Calculated properties

According to DFT-r2SCAN, Ir2TlU2 (space group No. 127) has a computed bandgap of 0.00 eV.
At the HSE12s level, the (010) surface plane of InTi5 (space group No. 65) (12.5 Å thin film) shows a computed bandgap of 0.00 eV.
At the DFT-HSE06 level, the (010) surface of GaAlPSb (space group Cm) (4.1 Å film) shows a computed bandgap of 2.28 eV.
According to DFT-PBEsol, the (100) surface plane of BeSe2Zn (space group No. 31) (9.5 Å thin film) has a computed bandgap of 2.24 eV.
According to DFT-HSE06, H3NaO3Zn (space group No. 106) has a computed bandgap of 5.16 eV.
At the HISS+SOC level, the (001) surface of CsI2Br (space group Pnma) (14.5 Å film) shows a computed bandgap of 3.18 eV.
At the DFT-HSE06 level, MgCu5 (space group R32) shows a computed bandgap of 0.00 eV.
At the TM level, Cl4MoO (space group No. 79) shows a computed bandgap of 1.34 eV.
At the HSEsol level, In2Te3 (space group No. 167) shows a computed bandgap of 0.00 eV. In experiments on In2Te3 (F-43m), the band gap is 1.2 eV.
According to HLE16, the (010) surface plane of AgBaBiTe3 (space group No. 11) (4.5 Å thin film) has a computed bandgap of 1.96 eV.
According to DFT-HSE06, the (001) surface of NbPtGe (space group Pnma) (11.2 Å film) has a computed bandgap of 0.00 eV. As measured, bulk NbPtGe (Pnma) has a band gap of 0 eV (metallic, no gap).
According to DFT-r2SCAN, Al2Co3Cu2 (space group No. 160) has a computed bandgap of 0.00 eV.
At the BEEF-vdW level, Mg2CoBr6 (space group P-31m) shows a computed bandgap of 0.66 eV.
At the PBEsol+DMFT level, the (001) surface plane of Co2Mo (space group No. 63) (6.1 Å thin film) shows a computed bandgap of 0.00 eV.
At the DFT-HSE06 level, the (010) surface of AcLaS4 (space group Cm) (7.7 Å film) shows a computed bandgap of 2.46 eV.
At the DFT-HSE06 level, an atomically thin sheet of Pt3SSe2Te3 (space group No. 8) (1 monolayer) shows a computed bandgap of 1.43 eV.